## Mo3Ag2Si5 in Pmmn
r²SCAN results
net magnetization: 0.0 μ_B/atom

## YGaTiS5 in P-1, no. 2, spin-paired calculation
r2SCAN+rVV10 results
V/N: 21 A^3/atom

## La9Ni5O19 in Fmm2, no. 42
r2SCAN+U results
theoretical density: 6.51 g/cm^3
decomposition energy (negative if stable): 66 meV per atom

## Mg6HgO8 in Fm-3m, no. 225
r²SCAN results
net magnetization: 0.0 μ_B/atom

## SrMn2Co2Al2Ge2 in I4mm, no. 107
r²SCAN results
maximum local magnetic moment: 3.47 Bohr magnetons
spontaneous magnetization: 0.00 T
unsigned degree of spin polarisation at EF: 0.00 %
energy gain of the FM state over the most stable alternative spin configuration: -51 meV per magnetic atom

## Co3Pd4 in I4/mmm, no. 139, double counting: fixed, bands: r2scan, kelvin: 600
r2SCAN+DMFT at 600 K with a fixed double counting, paramagnetic results
DMFT-calculated electronic gap of the paramagnet: 0.0 eV
largest screened local moment along one axis from paramagnetic DMFT: 1.27 Bohr magnetons
maximum root-mean-square z component of the instantaneous local moment in DMFT: 1.79 Bohr magnetons

## VFeAl in Imma, no. 74, double counting: fixed, bands: r2scan, kelvin: 600
r2SCAN+DMFT at 600 K with a fixed double counting, paramagnetic results
DMFT-calculated electronic gap of the paramagnet: 0.0 eV
largest screened local moment along one axis from paramagnetic DMFT: 0.90 Bohr magnetons
maximum root-mean-square z component of the instantaneous local moment in DMFT: 1.98 Bohr magnetons

## InAl3As4 in P-43m, no. 215
HSE06, with r2SCAN's spin-orbit correction results
computed band gap Eg in the photovoltaic cell: 2.07 eV

## SnMo2O7 in Pnna, no. 52
r2SCAN+rVV10 results
enthalpy of formation: -2.0 eV atom⁻¹

## Ag3F8 in P21/c, no. 14
HSE06 results
computed bandgap: 2.4 eV

## L21 Fe2TiGa, double counting: fixed, bands: pbesol, kelvin: 600
PBEsol+DMFT at 600 K with a fixed double counting results
magnetic-ion contribution to the states at the poorer edge of the DMFT gap (0 if there is no gap or a wide band sets it): 0.00 %

## enargite-type Cu3SbS4
r2SCAN+rVV10 results
V/N: 19 A^3/atom
observed: Cu3SbS4 (I-42m): volume 19.49 Å³/atom (diffraction)